Computed values

CdZnSe₂ (I4̄2d, no. 122) / GGA-PBEsol / cell length a: 5.876 Å / lattice constant c: 11.61 Å / D_calc: 5.566 g cm⁻³ / mean nearest-neighbour distance: 2.491 Å
Fe₂CoMn₂Ni (P4mm, no. 99) / PBEsol+DMFT / largest lasting magnetic moment of any d shell in the paramagnetic regime: 3.270 μ_B / largest instantaneous d-shell magnetic moment: 3.511 μ_B
BaCuSn (P-6m2), on the lattice of BaAuSn / WC (remark: without LO-TO splitting) / highest optical phonon frequency at Γ: 124 1/cm
Mo₂BSi (P6₃/mmc, no. 194) / SG4 / volume per atom: 12.8 Å3/atom
MoNi₂Ga (P4/mmm, no. 123) / BLYP / near-Fermi-level density of states (DOS, window half-width ≈ 0.2 eV): 0.918 states/eV per atom
CaRhGa3 (I4mm) / PET-OMAD-S (machine-learned potential) / single-crystal elastic constant C44: 25.37 GPa / ν_VRH: 0.358 / isotropic aggregate V_P: 4.047 km/s / shear sound speed (polycrystalline): 1.905 km/s / Debye temperature from elastic constants: 240.2 K
Cu₂SiSe₃ (Cc, no. 9) / GGA-PBEsol / lowest zone-center optical phonon frequency (negative if imaginary): 50.42 1/cm
SrTiO₃ (P2₁/m, no. 11), [001] axis strained by +3%, remaining dimensions unchanged / HSE / calculated lowest direct band-gap energy E_dir: 5.858 eV [experiment: unstrained SrTiO3 (perovskite, Pm-3m): smallest direct gap = 3.75 eV (ellipsometry)]
Li2MgCdAs2 (P-4m2) / PET-MAD-S 1.6+D3(BJ) (machine-learned potential) / lowest zone-center optical phonon frequency (negative if imaginary): 91.88 1/cm / mean κ_lat (T = 300 K): 4.755 W/m-K / lattice thermal conductivity perpendicular to the c axis at 300 K: 5.353 W/m-K / κ_ph ∥ c at 300 K: 3.559 W/m-K / average κ_L at 300 K (isotopically pure): 4.861 W/m-K
NbSi (Pnma, no. 62) / HSE (remark: doubtful: it includes the strain energy of another functional's geometry) / energy relative to the Cmcm phase: 16.65 meV/atom
NbCo2Zn (Fm-3m), +1.2% biaxial strain in the (001) plane / PBEsol+DMFT / largest lasting magnetic moment of any d shell in the paramagnetic regime: 0.387 μ_B / largest instantaneous d-shell magnetic moment: 1.735 μ_B / quasiparticle mass enhancement: 1.687
TiSe (P6₃/mmc, no. 194), uniaxially strained by +0.5% along [0001] / LDA (VWN) / near-Fermi-level density of states (DOS, window half-width ≈ 0.2 eV): 0.558 states/eV per atom / mean carrier speed at the Fermi energy: 2.481 10⁵ m/s
MgZn₂O₃ (I4/mmm, no. 139), P = 1.5 GPa / GGA-PBEsol / lowest zone-center optical phonon frequency (negative if imaginary): 124.9 1/cm / mean κ_lat (T = 300 K): 13.75 W/m-K / lattice thermal conductivity perpendicular to the c axis at 300 K: 14.96 W/m-K / average κ_L at 300 K (isotopically pure): 13.95 W/m-K
Mg₂Hg₄Se₅S (Cm, no. 8), -0.75% biaxial strain parallel to (100) / r²SCAN / elastic strain energy: 0.673 meV/atom / average in-plane stress (tensile positive): -0.515 GPa
antifluorite Li₂O, uniaxially strained by +1.5% along [111] / rigid-ion Morse (force field) / elastic strain energy: 0.981 meV/atom / σ_uniaxial (tensile > 0): 2.555 GPa
CuSnF₆ (P1̄, no. 2), uniaxially strained by -3% along [010] / PBEsol+DMFT / largest lasting magnetic moment of any d shell in the paramagnetic regime: 0.970 μ_B / largest instantaneous d-shell magnetic moment: 0.987 μ_B
AgInTe₂O₈ (C2/m, no. 12) / r2SCAN50 / calculated electronic band gap: 5.42 eV
TaCu₂ (Fmmm, no. 69) / vdW-DF-cx / near-Fermi-level density of states (DOS, window half-width ≈ 0.4 eV): 0.728 states/eV per atom
2H-SiC (P6₃mc, no. 186), +1.5% biaxial strain parallel to (112̄0) / DD-r2SCANH / calculated electronic band gap: 3.35 eV [experiment: unstrained SiC (2H, P63mc): band gap = 3.2 eV]
Cs₄Na₄PoTe₃ (I4mm, no. 107) / PET-MAD-S 1.6 (machine-learned potential) (remark: without LO-TO splitting) / highest optical phonon frequency at Γ: 181 1/cm
BaCa₈As₅P (P1, no. 1) / GGA-PBEsol (remark: doubtful) / CBM effective mass: 0.69 m₀
BaMnGe (P4/nmm, no. 129), P = 2 GPa / GGA-PBEsol (remark: without LO-TO splitting) / highest optical phonon frequency at Γ: 284 1/cm
K2CaSnO4 (P2/m) / r2SCAN+D3(BJ) / CBM effective mass: 0.37 m₀
Ga₂Al₃As₅ (Cm, no. 8), uniaxially strained by -2.4% along [100] / r²SCAN / volume per atom: 22.5 Å3/atom
CaPt₆B₂ (P6/mmm, no. 191) / optB86b-vdW / volume per atom: 16.4 Å3/atom
Ti6N (P-31m) / LDA (remark: without LO-TO splitting) / highest optical phonon frequency at Γ: 596 1/cm
Cu₄Sn (I4/m, no. 87), -1.6% biaxial strain parallel to (001) / HSE / near-Fermi-level density of states (DOS, window half-width ≈ 0.2 eV): 0.192 states/eV per atom / elastic strain energy: 2.614 meV/atom / average in-plane stress (tensile positive): -2.027 GPa
Ga₂AlBAs₄ (R3m, no. 160) / HSE / calculated lowest direct band-gap energy E_dir: 0.816 eV / directionally averaged hole effective mass (harmonic mean): 0.173 m₀
CsRb₂KI₄ (Cmmm, no. 65) / LDA / calculated electronic band gap: 3.49 eV
YNiInSi₂ (I4̄m2, no. 119) / MACE-MPA-0 (machine-learned potential) / heat of formation: -0.38 eV per atom
Ba₃HfTi₂O₉ (P3̄m1, no. 164) / LDA+U / direction-averaged optical dielectric constant: 5.567 / orientationally averaged refractive index in the long-wavelength limit: 2.359 / double refraction (n_e − n_o): -0.003
Co₅Pt (Cmmm, no. 65) / HSE / near-Fermi-level density of states (DOS, window half-width ≈ 0.2 eV): 0.279 states/eV per atom / electron spin polarization in an energy window around E_F: -34.88 % / maximum site-projected spin moment: 2.200 μ_B